{"formula": "W(110) on W-ended WC(0001) (tungsten carbide structure)", "xc": "r2SCAN+rVV10", "work of separation (WoS) [J m⁻²]": 6.63, "adhesion work (no more than twice the surface energy of the metal) [J m⁻²]": 6.63, "Young–Dupré contact angle [°]": 46.0, "equilibrium interface separation deq [Å]": 2.34}
{"formula": "Fm-3m LiCl(100) on F-43m CdS(100)", "xc": "r2SCAN+rVV10 with HSE06 band edges", "valence band offset ΔEv (positive if lower in CdS) [eV]": -1.77, "conduction band offset ΔEc (positive if lower in CdS) [eV]": 4.01}
{"formula": "ZrTiAl6", "sg": "P4/mmm", "xc": "GGA-PBEsol", "formation energy from the elements [eV/atom]": -0.43}
{"formula": "In0.8125Ga0.1875As–AlAs0.6875Sb0.3125 heterointerface on In0.625Al0.375As(001)", "xc": "HSE06+SOC", "conduction band offset ΔEc (positive if lower in In0.8125Ga0.1875As) [eV]": 0.909, "valence band offset ΔEv (positive if lower in AlAs0.6875Sb0.3125) [eV]": 0.153, "theoretical band gap Eg of In0.8125Ga0.1875As [eV]": 0.412, "theoretical band gap Eg of AlAs0.6875Sb0.3125 [eV]": 1.47}
{"formula": "tetragonal Br4 Cl1 In1 K4", "sg": "I4/m", "xc": "G0W0 with the Bethe-Salpeter equation (from r2SCAN)", "theoretical optical energy gap from BSE on top of G0W0 [eV]": 4.21, "lowest direct exciton energy (G0W0+BSE) [eV]": 4.23, "theoretical Eb of the optical-gap exciton [eV]": 1.14}
{"formula": "rhombohedral Ge1 W8", "sg": "R-3", "xc": "r²SCAN", "formation energy from the elements [eV/atom]": 0.12}
{"formula": "D022 tantalum trialuminide", "expt.": "volume = 15.75 Å³/atom (293 K, diffraction)", "xc": "r²SCAN", "atomic volume [A^3/atom]": 15.6}
{"formula": "hexagonal Cd1 Ga1 Pr1", "sg": "P-62m", "xc": "r²SCAN", "remark": "4f moments left out", "magnetic moment [μB/atom]": 0.00}
{"formula": "barium tungstate (101) [I41/a] on top of cadmium selenide (10-10) [P63mc]", "xc": "r2SCAN+rVV10 with HSE06 band edges", "valence band offset ΔEv (positive if lower in CdSe) [eV]": -2.16, "conduction band offset ΔEc (positive if lower in CdSe) [eV]": 2.60}
{"formula": "Pnma CaZrO3(010) on Pnma SrZrO3(010)", "xc": "r2SCAN+rVV10 with HSE06 band edges", "valence band offset ΔEv (positive if lower in SrZrO3) [eV]": -0.184, "conduction band offset ΔEc (positive if lower in SrZrO3) [eV]": 0.145}
{"formula": "P63/mmc Hf(10-10) on Pbcn W2C(010)", "xc": "r2SCAN+rVV10", "work of interfacial separation [J m⁻²]": 5.63, "smallest cross-interface atomic separation [Å]": 2.09, "contact potential across the interface [eV]": -0.735}
{"formula": "Ni(001) on YAlO3(001) (orthorhombic perovskite structure)", "xc": "r2SCAN+rVV10 with HSE06 band edges", "electron barrier height [eV]": 3.37}
{"formula": "film of calcium oxide (100) [Fm-3m] on potassium auride oxide (110) [Pm-3m], coincidence cell 2", "xc": "r2SCAN+rVV10", "work of interfacial separation [J m⁻²]": 0.329, "smallest cross-interface atomic separation [Å]": 2.30, "interface dipole potential step ΔV [eV]": 1.76}
{"formula": "Zr(0001) on ThO2(111) (fluorite structure)", "xc": "r2SCAN+rVV10", "remark": "this method failed a lab check: a work of adhesion's change between two substrates", "work of separation (WoS) [J m⁻²]": 1.57, "adhesion work (no more than twice the surface energy of the metal) [J m⁻²]": 1.57, "Young–Dupré contact angle [°]": 101}
{"formula": "film of tellurium trioxide (12-32) [R-3c] on titanium dioxide (110) [P42/mnm]", "xc": "r2SCAN+rVV10", "work of interfacial separation [J m⁻²]": 0.390, "smallest cross-interface atomic separation [Å]": 1.86, "interface dipole potential step ΔV [eV]": 1.77}
{"formula": "Fm-3m NaCl(100) on Im-3 IrP3(110), fit 3", "xc": "r2SCAN+rVV10 with HSE06 band edges", "valence band offset ΔEv (positive if lower in IrP3) [eV]": -4.34, "conduction band offset ΔEc (positive if lower in IrP3) [eV]": 1.65}